Computed values

α-K2Hg3Sn2S8, after r2SCAN+rVV10 structural relaxation
functional: TASK
calculated smallest direct gap: 2.89 eV

zinc phosphorus trisulfide (Zn2P2S6) (C2/m)
functional: AM05
remark: it relaxed far from the starting structure
calculated smallest direct gap: 2.46 eV

rock-salt SrSe (Fm-3m), on the r2SCAN+rVV10 structure
functional: evGW0
calculated smallest direct gap: 4.86 eV
measured: smallest direct gap = 4.47 eV (single crystal, optical spectra)

ZrSnS3 (Pnma)
functional: r2SCAN+rVV10
calculated smallest direct gap: 1.13 eV
measured: band gap = 1.16 eV (powder, optical measurement)

alpha-molybdenum trioxide, after r2SCAN+rVV10 structural relaxation
functional: HSE06 hybrid DFT
remark: it relaxed far from the starting structure
calculated smallest direct gap: 4.23 eV
measured: MoO3 (orthorhombic alpha-MoO3, Pnma): smallest direct gap = 3.2 eV (nanostructure, diffuse reflectance spectroscopy)

cesium silver antimony chloride double perovskite, after r2SCAN+rVV10 structural relaxation
functional: CAM-B3LYP
calculated smallest direct gap: 5.92 eV

dithallium tritelluride (Tl2Te3) (Cc), after r2SCAN+rVV10 structural relaxation
functional: G0W0 from r2SCAN, plus r2SCAN's shift by spin-orbit coupling
calculated smallest direct gap: 1.01 eV
measured: Tl2Te3 (C2/c): band gap = 0.7 eV (single crystal, conductivity and Hall effect)

zincochromite (zinc chromite), structure optimized with r2SCAN+U
functional: G0W0 from HSE06
calculated smallest direct gap: 5.24 eV

KZn4(BO3)3 (P2/c), at the r²SCAN equilibrium geometry
functional: PBE0
calculated smallest direct gap: 5.53 eV

α-bismuth oxide (P2_1/c)
functional: PBE0
calculated smallest direct gap: 4.38 eV
measured: Bi2O3 (β, tetragonal, P-421c): band gap = 2.58 eV

NaB3O5 (P21/c)
functional: r2SCANh
calculated smallest direct gap: 6.87 eV

NH6AsO4 (I-42d)
functional: HSEsol
calculated smallest direct gap: 6.55 eV

tetraindium tritelluride (In4Te3) (Pnnm), after r2SCAN+rVV10 structural relaxation
functional: evGW0
calculated smallest direct gap: 0.60 eV
measured: band gap = 0.48 eV

BaSnS2 (P2_1/c), after r2SCAN+rVV10 structural relaxation
functional: r2SCANh
calculated smallest direct gap: 2.66 eV
measured: band gap = 2.4 eV (monoclinic)

BaHgSe2 (Pmc2_1), after r2SCAN+rVV10 structural relaxation
functional: G0W0 from r2SCAN, plus r2SCAN's shift by spin-orbit coupling
calculated smallest direct gap: 1.84 eV
measured: band gap = 1.56 eV (optical diffuse reflectance spectroscopy)

defect chalcopyrite HgIn2Te4 (I-4)
functional: optB88-vdW
calculated smallest direct gap: 0.38 eV
measured: band gap = 0.86 eV (defect chalcopyrite (uncertain), 298 K)